compound & symmetry & case & functional & remark & result & experimental value \\
\hline
Nb3Ni2Si & Fd-3m & - & r²SCAN & - & calculated bandgap energy 0.00 eV & - \\
EuSe2 & I4/mcm, tetragonal & - & r²SCAN & the magnetic order is undecided & magnetic moment 2.33 μ_B/atom & saturation moment per atom = 2.333 μB (tetragonal, single crystal, in a saturating field, 2 K, isothermal magnetisation) \\
Fe3Cr2F15 & C2/c & - & r²SCAN+U & - & maximum local magnetic moment 4.08 μ_B; magnetization 0.00 T; energy by which FM order is favored over the best competing order -78 meV per magnetic atom & - \\
LiNi2P2 & I4/mmm, tetragonal & - & GGA-PBE & - & ρ 4.72 g/cc; energy relative to the most stable decomposition products -12 meV per atom; cohesive energy of the solid 4.24 eV atom⁻¹; density of states at the Fermi level 0.51 per eV per atom & - \\
YIn3Cl6 & P21/c, monoclinic & - & G₀W₀@r²SCAN, before the exciton & - & calculated G0W0 band gap without excitonic effects 4.57 eV & - \\
Ba3Cu2S2F4 & I4/mmm, tetragonal & - & DD-r²SCANH with spin-orbit coupling & - & smallest vertical gap relative to the band gap Eg, both from DD-r2SCANH 0.00 eV & - \\
MnNi3N & Pm-3m & transition: Curie & PBE linear response, mean field & - & TC^MFA (linear response) 166 K & - \\
BaCo4TiO7 & F-43m, cubic & - & r²SCAN+U & - & magnetic moment 0.00 μ_B/atom & - \\
MnI2 & P42/nmc, tetragonal & - & HSE & - & redshift of the HSE06 gap Eg upon FM alignment of the moments 0.62 eV; Eg (HSE06, FM) 3.27 eV & - \\
Fe2CoNi & Fm-3m, cubic & - & r²SCAN & - & formation enthalpy -0.08 eV atom⁻¹ & - \\
Mg2Pd & Fm-3m & - & GGA-PBE & - & calculated bandgap energy 0.00 eV & - \\
olivine LiYGeO4 & - & - & HSE & - & calculated bandgap energy 5.78 eV & - \\
ScNiBe & Cmcm & - & r²SCAN & - & compression modulus 123 GPa & - \\
Gd2NiSiI & P63mc, hexagonal & - & r²SCAN+rVV10 & - & modulus of rigidity (G) 41.9 GPa; elastic modulus (E) 104 GPa & - \\
La2MnFeO6 & P21/c, monoclinic & - & r²SCAN+U & - & largest altermagnetic band splitting 0.14 eV; avg. altermagnetic splitting ΔE_avg 0.054 eV; energy of the lowest non-altermagnetic order relative to the lowest altermagnetic order 3.1 meV per magnetic atom & - \\
SrCuMn2O6 & C2/m, monoclinic & - & GGA-PBE & - & ρ 4.49 g/cc; energy relative to the most stable decomposition products 9 meV per atom; cohesive energy of the solid 4.93 eV atom⁻¹ & - \\